Q: What does r²SCAN+D4 give for In5AlN4As2 (P3m1)?
A: The N(E) within ~0.4 eV of E_F is 0.137 states/eV per atom.

Task: estimate the HSE06 result for the (10-11) surface of Nb7Ir6 (R-3m) (film thickness 13.4 Å).
Answer: work function Φ 4.42 eV

Task: estimate the LAK result for the (001) surface of TlCl (Fm-3m) (film thickness 9.5 Å).
Answer: theoretical lowest direct bandgap 3.247 eV
In experiments on bulk TlCl (Pm-3m), the smallest direct gap is 3.42 eV.

Task: estimate the HISS result for the (100) surface of Cs2NiBr5 (I4mm) (film thickness 18.8 Å).
Answer: theoretical bandgap 1.12 eV

Q: What does PBEsol give for a neutral Fe-site vacancy (V(Fe)) (next to 13 Fe and 1 Rh) in Fe7Rh (R-3m) (periodic cell with 32 atoms)?
A: The N(E) within ~0.4 eV of E_F is 0.993 states/eV per atom, the spin polarization around the Fermi energy is 8.29 %, the net spin magnetic moment per cell is 67.6 μB and the largest local magnetic moment (spin contribution) is 2.586 μB.

Task: estimate the LDA result for BaIrO5 (P-1).
Answer: N(E) within ~0.4 eV of E_F 0.585 states/eV per atom

Q: What does r2SCAN give for Ba2Pd4AuSn3 (C222)?
A: The N(E) within ~0.4 eV of E_F is 0.523 states/eV per atom.

Task: estimate the MACE-MPA-0 (machine-learned potential) result for a neutral Zr antisite on the Pd site (Zr(Pd)) in ZrIrPdAl (F-43m) (pure-element reservoirs, 32-atom supercell).
Answer: E_f 1.04 eV

Task: estimate the r2SCAN result for a neutral Ta vacancy (site 2 of 2) in Ta2WMoN4 (P2/m) (32-atom cell, from the pure elements).
Answer: E_f 1.92 eV

Q: What does HSE06 give for a thin (110)-oriented layer of RuPtNi2Al2 (thickness of about 8 Å, with substitution of the outermost Al by Cu)?
A: The total magnetic moment per atom is 0.39 μB/atom.

Task: estimate the HSE06 result for the (101) surface of MnRh5In4 (P4/mmm) (film thickness 12.4 Å).
Answer: total magnetic moment per atom 0.49 μB/atom

Q: What does MACE-MPA-0 (machine-learned potential) give for Mn6BSi2 (P-62m)?
A: The elastic stiffness coefficient c44 is 142.7 GPa, the ω_max(Γ) of the simulation cell is 627.7 cm^-1, the polycrystalline Poisson's ratio ν (Hill average) is 0.231, the polycrystalline P-wave velocity is 6.285 km/s, the transverse elastic wave velocity in the polycrystal is 3.719 km/s and the θ_D from elastic constants is 552.5 K.

Task: estimate the rVV10 result for Hf2ZrNbS8 (Pm).
Answer: E_form -1.53 eV atom⁻¹

Task: estimate the r2SCAN result for Ge-site Cu (Cu(Ge)) in ZnGeO3 (Pnma) (on 1 of 8 sublattice sites).
Answer: net spin magnetic moment per cell 1 μB and largest local magnetic moment (spin contribution) 0.551 μB

Task: estimate the r2SCAN result for the (001) surface of Hf2ZnC (Cmcm) (film thickness 6.7 Å).
Answer: mean distance to the closest neighbouring atom 2.330 Å, separation of the film's two opposite outermost atomic planes 4.649 Å and shortest interatomic distance 2.230 Å

Task: estimate the HSE06 result for Te substituting for Ti in baddeleyite-type TiO2 (P21/c) (1 in 16).
Answer: theoretical widest DOS gap near the Fermi level E_F 2.672 eV and theoretical E_LUMO − E_HOMO 2.672 eV
In the lab, undoped TiO2 (phase not stated) shows a band gap of 3.0 eV (bulk).

Task: estimate the r2SCAN result for Ca3Ta3WN7Cl (Cm) (dopant pair: middle) (remark: doubtful: the cells may differ in a second way, such as a distortion that only some of them made, so their differences needn't come from the stated change).
Answer: defect pairing energy (negative when pairing is favourable) -3.396 eV

Task: estimate the WC result for a (101) film of BaRu2As2 (about 8 Å thick (on the ordered crystal's own axes)).
Answer: N(E) within ~0.2 eV of E_F 0.950 states/eV per atom

Task: estimate the HSE06 result for a 2D form of As2Te3.
Answer: VBM depth below vacuum 5.07 eV

Task: estimate the PBEsol result for Cu-site Zn (Zn(Cu)) in CaCu2O4 (I4_1/a) (on 1 of 8 sublattice sites).
Answer: theoretical E_LUMO − E_HOMO 0.145 eV

Q: What does LDA give for the (100) surface of NpRu2Si2 (I4/mmm) (film thickness 4.1 Å)?
A: The work function Φ is 4.77 eV.

Q: What does HSE06 give for Sn2Pb3Se5S (C2/m)?
A: The theoretical bandgap is 0.00 eV.

Task: estimate the PBEsol result for ZrRh (Cmcm).
Answer: volume per atom 17.6 Å³ per atom
Experimentally, ZrRh (Pm-3m) has a volume of 17.24 Å³/atom (diffraction).

Q: What does HSE06 give for Fe2Pd8Ag (C2/m)?
A: The theoretical bandgap is 0.00 eV.

Q: What does r2SCAN give for the (100) surface of Ra2TeF2 (I4/mmm) (film thickness 4.4 Å)?
A: The EA is 1.29 eV.

Task: estimate the PET-MAD-S 1.6 (machine-learned potential) result for the (001) surface of ordered RuGe0.5Si0.5 (P2_1) (film thickness 4.8 Å).
Answer: specific surface energy 2.27 J m⁻²

Task: estimate the PBEsol result for antiperovskite Mn4N (Pm-3m) (remark: doubtful: a reported test of magnetic order or of stability may not show what is said of it).
Answer: largest local magnetic moment (spin contribution) 3.062 μB
Measurements on it find an ordered moment of 3.8 μB (for Mn, 1a site).

Q: What does HSE06 give for the (010) surface of Zr2ZnAl (Amm2) (film thickness 10.1 Å) (remark: doubtful: it includes the strain energy of another functional's geometry)?
A: The specific surface energy is 1.84 J m⁻².

Task: estimate the PET-OMat-S (machine-learned potential) result for a neutral Ga antisite on the As site (Ga(As)) (next to 4 Ga) in Ga4Al4N5As3 (Cm) (pure-element reservoirs, 32-atom supercell).
Answer: E_f 0.89 eV

Task: estimate the LDA result for RuP3 (P-1) (remark: doubtful: it includes the strain energy of another functional's geometry).
Answer: E_form -0.60 eV atom⁻¹

Q: What does LDA give for Al-site Ge (Ge(Al)) (site 4 of 5) in GaAl5P5As (P3m1) (on 1 of 20 sublattice sites) (remark: doubtful: the moment doesn't fit the electron count, so bands are partly filled on this k-mesh)?
A: The net spin magnetic moment per cell is 0.510 μB and the largest local magnetic moment (spin contribution) is 0.040 μB.

Task: estimate the r²SCAN+SOC result for Ir-site Pt (Pt(Ir)) in Y2IrSi (C2) (on 1 of 7 sublattice sites) (remark: doubtful: it includes the strain energy of another functional's geometry).
Answer: substitution energy E_sub -0.68 eV